Computed values

| compound | symmetry | case | theory | result | experimental value |
|---|---|---|---|---|---|
| Ca3Mg | Cmcm | -0.75% uniaxial strain along [001] | r2SCAN | longest Ca–neighbour distance in the first coordination sphere 4.374 Å; strain averaged over the two transverse directions 0.296 % | - |
| tetragonal Ag2Pt5Zr | I4/mmm, No. 139 | - | EAM (force field) | volume 16 Å^3/atom | - |
| rhombohedral Bi2Se2Te | R3m, No. 160 | - | evGW0@r2SCAN | calculated bandgap 0.8 eV | Bi2Se2Te (alloy, R-3m): band gap 0.25 eV (ARPES at 10-80 K) |
| monoclinic W2SrSe6 | C2/m, No. 12 | - | HSEsol | photon energy at which the absorption coefficient reaches 10 μm⁻¹ 1.235 eV; reflectance (589 nm) 33.00 %; real part of the complex refractive index at 589 nm 3.128; extinction coefficient at 589 nm 1.279; real part of the complex refractive index at 193 nm 1.691; extinction coefficient at 193 nm 1.815 | - |
| L12 trinickel aluminide | - | (001) in-plane biaxial strain of +2% | HSE06 | density of electronic states g(E) within roughly 0.2 eV on either side of the Fermi level 0.222 states/eV per atom; spin polarization near the Fermi level 15.61 %; max. atomic spin moment ms 0.603 Bohr magnetons | unstrained Ni3Al (cubic Cu3Au type (L1_2), Pm-3m): ordered moment 0.075 μB (for Ni, magnetisation) |
| Ga3AlN4 | P3m1 | -1.6% uniaxial strain along [0001] | r2SCAN | lattice parameter along the a axis 3.177 Å; unit-cell edge length c 20.25 Å; ρ 5.480 g/cm³; ⟨dNN⟩ 1.919 Å; shortest Al–X distance (X in the first shell) 1.876 Å; longest Al–neighbour distance in the first coordination sphere 1.913 Å | - |
| monoclinic PbCr | P21, No. 4 | - | r2SCAN | total magnetic moment per atom 0.0 μ_B/atom | - |
| triclinic ordered Ta1.5Nb0.5O5 | P1, No. 1 | +1.5% [100] uniaxial strain | PBEsol | E(ε) − E(0) 1.240 meV/atom; applied uniaxial stress (σ > 0 for tension) 2.403 GPa | - |